{"formula": "GeBi2Te4", "sg": "R-3m", "case": "-1.5% uniaxial strain along [0001], other dimensions held", "observed": "unstrained GeBi2Te4 (R-3m): highest zone-centre phonon 159.8 cm⁻¹ (single crystal, 4 K, Raman scattering)", "xc": "rVV10", "remark": "without LO-TO splitting", "highest zone-center phonon [cm-1]": 141}
{"formula": "Cu₂O₄Si", "sg": "I4̄2d", "xc": "GGA-PBEsol", "remark": "doubtful; without LO-TO splitting", "highest zone-center phonon [cm-1]": 846}
{"formula": "intermetallic ScTiIr", "sg": "P6̄2m", "xc": "PET-OMAD-S (machine-learned potential)", "remark": "without LO-TO splitting", "highest zone-center phonon [cm-1]": 306}
{"formula": "AgAlCl₄ (silver tetrachloroaluminate)", "sg": "I4̄", "xc": "SG4", "remark": "without LO-TO splitting", "highest zone-center phonon [cm-1]": 475}
{"formula": "intermetallic Hf₂ZrPb₃", "sg": "Cmmm", "xc": "HSE", "remark": "without LO-TO splitting", "highest zone-center phonon [cm-1]": 200}
{"formula": "Pt3Al", "sg": "Pm-3m", "case": "-1.5% uniaxial strain along [111]", "xc": "MEAM (force field)", "remark": "without LO-TO splitting", "highest zone-center phonon [cm-1]": 376}
{"formula": "intermetallic TiWRuAl₃", "sg": "Amm2", "xc": "GGA-PBEsol", "remark": "without LO-TO splitting", "highest zone-center phonon [cm-1]": 392}
{"formula": "copper niobium arsenide Cu₂NbAs₂", "sg": "P3̄m1", "xc": "MACE-MPA-0 (machine-learned potential)", "remark": "without LO-TO splitting", "highest zone-center phonon [cm-1]": 236}
{"formula": "intermetallic Rh₄NiIrAl₆", "sg": "I4/mmm", "xc": "r²SCAN", "remark": "without LO-TO splitting", "highest zone-center phonon [cm-1]": 387}
{"formula": "ordered MgSe₀.₅Te₀.₅", "sg": "R3m", "xc": "GGA-PBEsol", "remark": "without LO-TO splitting", "highest zone-center phonon [cm-1]": 297}
{"formula": "BrClILa", "sg": "Pm", "case": "+2.25% [100]/[010] shear strain", "xc": "SevenNet-l3i5 (machine-learned potential)", "remark": "without LO-TO splitting", "highest zone-center phonon [cm-1]": 195}
{"formula": "CuCd2InSe4", "sg": "Cm", "case": "+2% biaxial strain in the (010) plane", "xc": "GGA-PBEsol", "remark": "without LO-TO splitting", "highest zone-center phonon [cm-1]": 197}
{"formula": "LaCu2BiO2Se2", "sg": "P4mm", "xc": "AM05", "remark": "without LO-TO splitting", "highest zone-center phonon [cm-1]": 423}
{"formula": "ordered Pd₄Te₀.₅S₀.₅", "sg": "P4̄", "case": "biaxially strained by -1.6% in the (001) plane", "xc": "GGA-PBEsol", "remark": "without LO-TO splitting", "highest zone-center phonon [cm-1]": 293}
{"formula": "PtNi5", "sg": "P-6m2", "case": "-0.75% biaxial strain in the (0001) plane", "xc": "PET-OMat-S (machine-learned potential)", "remark": "without LO-TO splitting", "highest zone-center phonon [cm-1]": 283}
{"formula": "Hf2Ge", "sg": "I4/mcm", "case": "-0.5% uniaxial strain along [110]", "xc": "GGA-PBEsol", "remark": "without LO-TO splitting", "highest zone-center phonon [cm-1]": 259}
{"formula": "γ′-Ni3Al", "sg": "Pm-3m", "xc": "GGA-PBEsol", "remark": "without LO-TO splitting", "highest zone-center phonon [cm-1]": 343}
{"formula": "barium magnesium telluride Ba₄MgTe₅", "sg": "R3̄m", "xc": "r²SCAN", "remark": "without LO-TO splitting", "highest zone-center phonon [cm-1]": 199}
{"formula": "MgSc2C", "sg": "R-3m", "case": "on the lattice of MgSc2O", "xc": "MACE-MPA-0 (machine-learned potential)", "remark": "without LO-TO splitting", "highest zone-center phonon [cm-1]": 456}
{"formula": "ordered Sc₀.₅In₀.₅N", "sg": "Pmn2₁", "xc": "r²SCAN", "remark": "without LO-TO splitting", "highest zone-center phonon [cm-1]": 626}
{"formula": "lanthanum zirconium bismuth oxide LaZrBiO₆", "sg": "P312", "xc": "GGA-PBEsol", "remark": "without LO-TO splitting", "highest zone-center phonon [cm-1]": 615}
{"formula": "potassium gallium silicide KGaSi", "sg": "P6̄m2", "xc": "GGA-PBEsol", "remark": "without LO-TO splitting", "highest zone-center phonon [cm-1]": 369}
{"formula": "LiNO₃ (lithium nitrate)", "sg": "R3̄c", "observed": "highest zone-centre phonon 1385 cm⁻¹ (single crystal, polarized Raman spectroscopy)", "xc": "r²SCAN", "remark": "without LO-TO splitting", "highest zone-center phonon [cm-1]": 1406}
{"formula": "intermetallic Sr₂PdZn", "sg": "R3m", "xc": "PET-OMat-S (machine-learned potential)", "remark": "without LO-TO splitting", "highest zone-center phonon [cm-1]": 182}